Simulation summary

Q: What does HSE06, changed by as much as spin-orbit coupling changes PBE's give for Sc₃RhO₆ in R3̄, rhombohedral (gap: HSE06, wavelength: 589, thickness: 500)?
A: The calculated energy gap including spin-orbit interaction is 3.86 eV.

Q: What does r2SCANh give for Ca₆Sn₅Si₇O₃₀ in P1̄, triclinic?
A: The calculated energy gap including spin-orbit interaction is 5.21 eV and the formation energy with respect to competing phases is 15 meV/atom.

Task: estimate the G₀W₀@r2SCAN (with PBE's spin-orbit coupling added) result for Cs2NaIrF6 in Fm-3m (gap: G0W0, wavelength: 589, thickness: 500).
Answer: calculated energy gap including spin-orbit interaction 6.14 eV and calculated difference between the minimum direct and fundamental band gaps including spin–orbit coupling 0.00 eV

Q: What does HSE06, changed by as much as spin-orbit coupling changes PBE's give for Tl₂Hg₃Se₄ in C2/c, monoclinic (gap: HSE06, wavelength: 589, thickness: 500)?
A: The calculated energy gap including spin-orbit interaction is 1.75 eV.
Experiment gives it an optical gap of 1.57 eV (at an unstated temperature).

Task: estimate the HSE06, changed by as much as spin-orbit coupling changes PBE's result for SrCd₂I₆ in P3̄m1, trigonal (gap: HSE06, wavelength: 589, thickness: 500).
Answer: calculated energy gap including spin-orbit interaction 3.18 eV

Task: estimate the HSE06, changed by as much as spin-orbit coupling changes PBE's result for CsLiPtSe₃ in P2₁/m, monoclinic (gap: HSE06, wavelength: 589, thickness: 500).
Answer: calculated energy gap including spin-orbit interaction 1.25 eV

Task: estimate the r2SCAN meta-GGA result for Ba₇Ta₆S₂₁ in C2/c, monoclinic.
Answer: calculated energy gap including spin-orbit interaction 0.75 eV

Task: estimate the HSE06, changed by as much as spin-orbit coupling changes PBE's result for Rb₂Ag(CN)₂ in P1̄, triclinic (gap: HSE06, wavelength: 589, thickness: 500).
Answer: calculated energy gap including spin-orbit interaction 3.31 eV

Task: estimate the HSE06, changed by as much as spin-orbit coupling changes PBE's result for Cs₂KBiBr₆ in I4/m, tetragonal (gap: HSE06, wavelength: 805, thickness: 500).
Answer: calculated energy gap including spin-orbit interaction 3.50 eV

Task: estimate the HSE06, changed by as much as spin-orbit coupling changes PBE's result for PtS₂ in P2₁/c, monoclinic (gap: HSE06, wavelength: 1550, thickness: 500).
Answer: calculated energy gap including spin-orbit interaction 2.39 eV
Experiment gives PtS2 (P-3m1) a band gap of 0.95 eV (layer-type structure).

Task: estimate the HSEsol result for Cs₃Au₃Sb₂ in R3̄m, rhombohedral.
Answer: calculated energy gap including spin-orbit interaction 1.58 eV and formation energy with respect to competing phases -39 meV/atom

Q: What does HSE06 hybrid DFT give for Sr₂Hf₂Ta₂O₁₁ in P1̄, triclinic?
A: The calculated energy gap including spin-orbit interaction is 5.01 eV and the formation energy with respect to competing phases is 28 meV/atom.